HSE06 hybrid DFT gives LaCrTeO6 (P-31c) a computed band gap of 4.47 eV.
r2SCAN meta-GGA predicts that Mg3Co2H12 (No. 147) (no spin) has a density of 2.71 g/cm^3 and a crystal binding energy relative to isolated atoms of 2.72 eV/atom.
r2SCAN meta-GGA gives Ba2TiReO6 (R-3m) a cell volume per atom of 13.7 Å3/atom.
r2SCAN meta-GGA predicts that LiH (Fm-3m) has a cell volume per atom of 8.0 Å3/atom. When it is measured, the volume is 8.45 Å³/atom (diffraction).
r2SCAN meta-GGA predicts that MnOsSi2 (No. 225) has a cell volume per atom of 11.8 Å3/atom.
r²SCAN+rVV10 gives CsCoO2 (No. 122) a density of 5.39 g/cm^3 and a crystal binding energy relative to isolated atoms of 4.33 eV/atom.
r2SCAN meta-GGA predicts that TaCo3BeB (No. 191) has a formation energy of -0.23 eV/atom.
r²SCAN+D4 predicts that W3Se4 (R-3) has a formation energy of -0.38 eV/atom.
r2SCAN meta-GGA gives MgRhF6 (No. 148) a formation energy of -2.51 eV/atom.
r²SCAN+rVV10 gives BaSrFe2O5 (No. 23) a density of 5.46 g/cm^3 and a crystal binding energy relative to isolated atoms of 5.48 eV/atom.
r2SCAN meta-GGA gives monoclinic HfO2 (No. 14) a cell volume per atom of 11.5 Å3/atom. When it is measured, the volume is 11.53 Å³/atom (diffraction).
r²SCAN+rVV10 predicts that CsZnCl3 (No. 221) has a modulus of volume elasticity of 45 GPa, a modulus of rigidity of 24 GPa and a Young's modulus E of 62 GPa.
r2SCAN meta-GGA predicts that Y2C6Te3 (No. 164) has a density of 4.42 g/cm^3, an energy relative to competing phases of 46 meV per atom, a crystal binding energy relative to isolated atoms of 6.25 eV/atom and a density of states at the Fermi level of 0.02 per eV per atom.
r2SCAN meta-GGA gives MgSn4S8 (F-43m) a density of 4.09 g/cm^3, a crystal binding energy relative to isolated atoms of 3.54 eV/atom and a density of states at the Fermi level of 0.421 per eV per atom.
r2SCAN meta-GGA predicts that Fe8N7 (No. 166) has a formation energy of -0.07 eV/atom.
GGA-PBE predicts that LiMgPdSn-type TiFeCoAl has a magnetic moment of 0.00 Bohr magnetons per atom.